Calculated properties

With PBE+D3, we obtain for vanadium(III) chloride (space group #148) a theoretical band gap of 0.00 eV. As measured, VCl3 (R-3) has a band gap of 2.08 eV (film, 1 layer, 4.3 K, scanning tunnelling spectroscopy).
Calculations on rocksalt chromium nitride (space group #225) with rVV10 yield a spin moment of Cr of 2.07 μB. In the lab, it shows an ordered moment of 2.4 μB (for Cr, in the orthorhombic phase below the Néel point, by neutron diffraction).
With PBE0, we obtain for rhombohedral boron carbide (single point on the r2SCAN geometry) a theoretical band gap of 3.25 eV. Experimentally, B4C (R-3m) has a band gap of 2.09 eV (boron carbide, exact stoichiometry not stated; later revised value).
With r²SCAN, we obtain for CsSCN (space group Pnma) a volume of 26.7 Å³ per atom. In experiments on it, the volume is 26.31 Å³/atom (diffraction).
With BEEF-vdW, with its ensemble's spread, we obtain for tolbachite (copper(II) chloride) a formation energy of -0.64 eV per atom. Experimentally, CuCl2 (C2/m) has a formation enthalpy of -216 kJ/mol (monoclinic).
With r²SCAN, we obtain for Ta₂AlC MAX phase (space group #194) a lattice constant a of 3.075 Å and a lattice constant c of 13.932 Å. As measured, Ta2AlC (P63/mmc) has a = 3.07, c = 13.8 Å (MAX phase).
With r²SCAN+D4, we obtain for Cs₂ZnGe₃Se₈ (space group #19) a formation energy of -0.76 eV per atom.
With BLYP, we obtain for bixbyite indium oxide (space group #206) an isotropic shear modulus of 55.4 GPa, an isotropic Young's modulus of 146 GPa, an isotropic Poisson's ratio of 0.315, an elastic constant C11 of 210 GPa, an elastic constant C12 of 92.0 GPa and an elastic constant C13 of 92.0 GPa. In experiments on In2O3 (phase not stated), the Young's modulus is 160.03 GPa (film, 298 K, crystallised by plasma bombardment at -800 V bias, on glass, 30 nm indentation depth, nanoindentation).
Calculations on rock-salt CaTe (space group Fm-3m) with DFT-LDA yield a formation energy of -1.72 eV per atom. Experimentally, it has a formation enthalpy of -263.6 kJ/mol (B1, 298.15 K).
Calculations on Cr2N (space group P-31m) with vdW-DF2 yield a lattice constant a of 4.893 Å and a lattice constant c of 4.594 Å. Experiment gives it a = 4.76, c = 4.438 Å (hexagonal).
Calculations on potassium telluride (space group #225) with SCAN yield a theoretical least direct gap of 2.61 eV.
Calculations on GaF3 (space group R-3c) with r²SCAN yield a formation energy of -2.90 eV per atom. Experimentally, GaF3 (R-3c) has a formation enthalpy of -1175 kJ/mol.
Calculations on M-type hexaferrite PbFe₁₂O₁₉ with r²SCAN+D4 yield a net magnetic moment of 0.62 μB per atom. In experiments on PbFe12O19 (P63/mmc), the saturation moment per atom is 0.625 μB (magnetoplumbite).
With GGA-PBE, we obtain for orthorhombic YTiO₃ a formation energy of -3.20 eV per atom.
With PBE0, we obtain for EuIrGe₃ (space group #107) a net magnetic moment of 1.39 μB per atom. Experiment gives it a saturation moment per atom of 1.4 μB (single crystal, in a saturating field, high-field magnetization).
With r²SCANh, we obtain for spinel cobalt(II,III) oxide a volume of 9.3 Å³ per atom. When it is measured, the volume is 9.43 Å³/atom (301 K, diffraction).